First-principles data

Q: What does PBEsol give for orthorhombic Pd5AuBi4 (Immm)?
A: The density of states within about 0.2 eV of the Fermi level is 0.477 states/eV per atom.

Experiment gives unstrained Co2B (I4/mcm) an ordered moment of 0.764 μB (for Co, saturation magnetization).
Q: What does HSE06 give for Co2B (I4/mcm) (+1.2% biaxial strain in the (001) plane)?
A: The density of states within about 0.2 eV of the Fermi level is 0.268 states/eV per atom, the spin polarisation near the Fermi level is -11.45 % and the largest spin moment on one atom is 1.725 μB.

Q: What does HSE06 give for trigonal Pt2Ni3Pb4 (P3m1) (using the Pt2Ni3Sn4 cell parameters)?
A: The density of states within about 0.2 eV of the Fermi level is 0.352 states/eV per atom.

Task: estimate the GW (G0W0 from PBEsol) result for hexagonal LaGa2 (P6/mmm).
Answer: density of states within about 0.2 eV of the Fermi level 0.417 states/eV per atom and mean Fermi velocity 6.215 10⁵ m/s

Task: estimate the r2SCAN+D3(BJ) result for hexagonal Sb2Te (P-3m1).
Answer: density of states within about 0.2 eV of the Fermi level 0.072 states/eV per atom

Q: What does vdW-DF-C09 give for monoclinic CuSnS3 (P21/m)?
A: The density of states within about 0.2 eV of the Fermi level is 0.320 states/eV per atom.

Q: What does PBEsol give for monoclinic BaSbAs2 (C2/m) (at a pressure of 2 GPa)?
A: The density of states within about 0.2 eV of the Fermi level is 0.156 states/eV per atom.

Q: What does r2SCAN+SOC give for Cr7Ge (Pm-3) (-1% biaxial strain in the (111) plane)?
A: The density of states within about 0.2 eV of the Fermi level is 0.760 states/eV per atom.

Task: estimate the PBEsol result for orthorhombic V3Re4Si (Pmmm).
Answer: density of states within about 0.2 eV of the Fermi level 0.537 states/eV per atom

Task: estimate the LDA result for tetragonal Hf2GeAs3 (P-4m2).
Answer: density of states within about 0.2 eV of the Fermi level 0.310 states/eV per atom

Task: estimate the mBEEF result for monoclinic Fe2IrRh3Pt3 (Cm) (+1.5% equibiaxial strain in (010)) (remark: not the ground state).
Answer: density of states within about 0.2 eV of the Fermi level 1.072 states/eV per atom, spin polarisation near the Fermi level -2.15 % and largest spin moment on one atom 3.338 μB

When unstrained MnAlGe (Cu2Sb type, P4/nmm) is measured, the ordered moment is 1.7 μB (for Mn, M(I) site).
Q: What does TASK give for Cu2Sb-type MnAlGe (P4/nmm) (+1% uniaxial strain along [100])?
A: The density of states within about 0.2 eV of the Fermi level is 0.412 states/eV per atom, the spin polarisation near the Fermi level is -29.12 % and the largest spin moment on one atom is 3.159 μB.